Computed values

Formula, Symmetry, Case, experimental value, Method, Remark, Result
InGaN2, P-4m2, +2% biaxial strain in the (110) plane, -, GFN1-xTB (tight binding), -, strain energy E_s 4.255 meV atom⁻¹; average of the two in-plane principal stresses (tension taken as positive) 2.277 GPa
RuCu2Al, F-43m, -, -, DFT (PBEsol), without LO-TO splitting, ω_max(Γ) 315 cm⁻¹
cubic ZrN, -, -3% biaxial (001) strain at constant perpendicular cell length, -, DFT (r2SCAN), without LO-TO splitting, ω_max(Γ) 574 cm⁻¹
Cu₃In₂GaO₆, C2/m, -, -, DFT (PBEsol), -, v_t (polycrystal) 2.629 km s⁻¹; Debye temperature from elastic constants 377.7 K
ZrW2, Fd-3m, +0.5% biaxial strain in the (110) plane, unstrained ZrW2 (Fd-3m): volume = 18.40 Å³/atom (diffraction), DFT (PBEsol), -, average volume per atom 18.2 Å³/atom
HfSe₂, P2₁/c, -, -, PET-OMAD-S (machine-learned potential), without LO-TO splitting, ω_max(Γ) 236 cm⁻¹
VTa₂C₃, P3̄m1, -, -, LAK, -, average volume per atom 10.7 Å³/atom
Ga₂S₃, C2/m, -, Ga2S3 (Cc): band gap = 3.2 eV, DFT (PBEsol), -, calculated VBM–CBM gap 0.57 eV
D022 InPd₃, -, -, -, PET-OMAD-S (machine-learned potential), -, compression modulus 161 GPa
loellingite FeAs₂, -, -, -, DFT (PBE), doubtful: the gap is so narrow that the bands may be inverted, conduction-band effective mass 1.65 m0
KCaF₃, Pm3̄m, -, -, DFT (PBEsol), -, average volume per atom 17.1 Å³/atom
wurtzite GeC, P63mc, at 1.5 GPa, -, GFN1-xTB (tight binding), -, hole conductivity effective mass (directional harmonic mean) 0.589 m0
B₃N₂As, I4̄m2, ε_biax = +0.8% in the (001) plane, -, GLLB-SC, -, calculated VBM–CBM gap 1.41 eV
β-NaN₃, -, -, -, DFT (LDA), -, calculated VBM–CBM gap 3.87 eV
ScIn3, Pm-3m, on the lattice of LaIn3, -, DFT (PBEsol), -, mean nearest-neighbour (NN) spacing 3.327 Å; mean distance d_avg of the 12 nearest atoms from the Sc site 3.327 Å
anatase TiO2, I41/amd, -, "volume = 11.35 Å³/atom (298 K, diffraction)", PET-OMAD-S (machine-learned potential), -, average volume per atom 11.3 Å³/atom
LiBaAs, P6̄m2, under 0.5 GPa pressure, -, DFT (r2SCAN), -, average volume per atom 26.8 Å³/atom
epsilon-ZrH₂, I4/mmm, -, bulk modulus = 125 GPa, DFT (r2SCAN), -, compression modulus 138 GPa
ScAlN₂, P4/nmm, ε_biax = +1.6% in the (001) plane, -, HSE03, -, calculated smallest valence-to-conduction band gap at the same k-point 1.061 eV
fcc Ir, -, ε_biax = +1.5% in the (001) plane, -, DFT (PBEsol), -, (ρλ)_ab 3.639 10⁻¹⁶ Ω m²; ρλ product along [001] 3.863 10⁻¹⁶ Ω m²; strain energy E_s 13.52 meV atom⁻¹; average of the two in-plane principal stresses (tension taken as positive) 9.856 GPa
AgCuIn2, Pmm2, -, -, MACE-MPA-0 (machine-learned potential), -, lowest zone-center optical phonon frequency (negative if imaginary) 36.95 cm⁻¹
Si2As2O, Cmc21, -, -, DFT (PBEsol), -, crystal density 3.734 g/cm^3; mean nearest-neighbour (NN) spacing 1.944 Å; a 10.40 Å; b 6.312 Å; c-axis lattice parameter 6.017 Å; mean distance d_avg of the 3 nearest atoms from the As site 2.373 Å
hexagonal TiB₂, -, -, volume = 8.59 Å³/atom (diffraction), DFT (PBEsol), -, average volume per atom 8.4 Å³/atom
Rb₂PtC₂, P3̄m1, -, -, AM05, -, formation energy from the elements 0.00 eV per atom